4H-Ag (P6₃/mmc, #194), [112̄0] axis strained uniaxially by -1.2% / r2SCAN (remark: doubtful) / energy relative to the unstrained cell: 0.840 meV/atom
BAl₄As₄Sb (I4̄m2, #119) / PBEsol (remark: doubtful: the gap is so narrow that the bands may be inverted) / mean electron effective mass: 0.16 m_e
SnGe3SeTe3 (Pm) / HSE06 / calculated smallest direct gap: 0.855 eV
β-GaN, [111] axis strained uniaxially by +3% / GFN1-xTB (tight binding) / volume: 13.1 Å³/atom; vs measured: unstrained GaN (P63mc): volume = 11.52 Å³/atom (diffraction)
BaSrAuAs (F4̄3m, #216) / PET-MAD-S 1.6 (machine-learned potential) (remark: without LO-TO splitting) / highest zone-center phonon frequency: 112 cm-1
NaLiCuPS4 (I-4), -1.6% biaxial strain in the (001) plane / r²SCAN+D3(BJ) / volume: 19.0 Å³/atom
Mg4GeSe5 (I4/m), +1.5% biaxial strain in the (001) plane, other dimensions held / HSE06 / calculated smallest direct gap: 1.780 eV
BeMgCd2Te2Se2 (Cmm2) / MACE-MPA-0 (machine-learned potential) / formation energy: -0.63 eV/atom
cubic KTaO₃, P4mm before relaxation / r2SCAN / mean electronic relative permittivity: 4.909 / long-wavelength refractive index (mean over directions): 2.216 / birefringence (extraordinary less ordinary index): 0.000; vs measured: electronic permittivity = 4.592, refractive index = 2.24 (cubic perovskite, at 633 nm, 298 K)
Mo3N (P6322) / LDA / calculated band gap: 0.00 eV
Zr2Pt2GeSn (R3m) / MN15 / calculated band gap: 2.42 eV
Rh₂CuAl₃ (P4/mmm, #123) / r2SCAN / phonon-limited resistivity at 300 K: 6.4 μΩ cm
Ti₂TaC₃ (P3̄m1, #164) / PBEsol / volume: 10.3 Å³/atom
Sr3Ta2O8 (R-3m) / HSE06 / calculated smallest direct gap: 5.770 eV
ordered Mg₀.₂₅Hg₀.₁₂₅Zn₀.₆₂₅Se (P3m1, #156) / LDA / calculated smallest direct gap: 0.341 eV
NbSi₃CGe₃ (R3m, #160) / PBEsol / elastic constant C33: 174.0 GPa / elastic constant C44: 26.75 GPa / Poisson's ratio (Hill average): 0.333 / longitudinal speed of sound in a polycrystal: 5.761 km/s / transverse speed of sound in a polycrystal: 2.882 km/s / elastic Debye temperature: 363.1 K
CeSnO₄ (P4/mmm, #123), under biaxial strain of -4.5% in the (001) plane, other dimensions fixed / WC / calculated smallest direct gap: 1.426 eV
IrPdCuGa (F4̄3m, #216), at a pressure of 5 GPa / MS2 / volume: 13.0 Å³/atom
Cd2Zn3S2Se3 (R3m), +1% biaxial strain in the (11-20) plane / Stillinger-Weber (force field) (remark: without LO-TO splitting) / highest zone-center phonon frequency: 423 cm-1
NiCu₃ (Pm3̄m, #221) / HSE06 / calculated band gap: 0.00 eV; vs measured: Cu0.75Ni0.25 (alloy, Fm-3m): band gap = 0 eV (metallic, no gap)
Dy2CuAu (Fm-3m) / PBEsol / volume: 21.4 Å³/atom
ordered Cs₂Se₀.₅S₂.₅ (Cm, #8) / PET-MAD-S 1.6 (machine-learned potential) / formation energy: -1.02 eV/atom
ordered Mg₀.₅Hg₀.₅F₂ (P4/mmm, #123) / PBEsol / median energy of the optical transitions: 10.01 eV
Mg₂Cd₅STe₆ (R3m, #160), +2.4% (0001) biaxial strain / r²SCAN+SOC / calculated band gap: 0.71 eV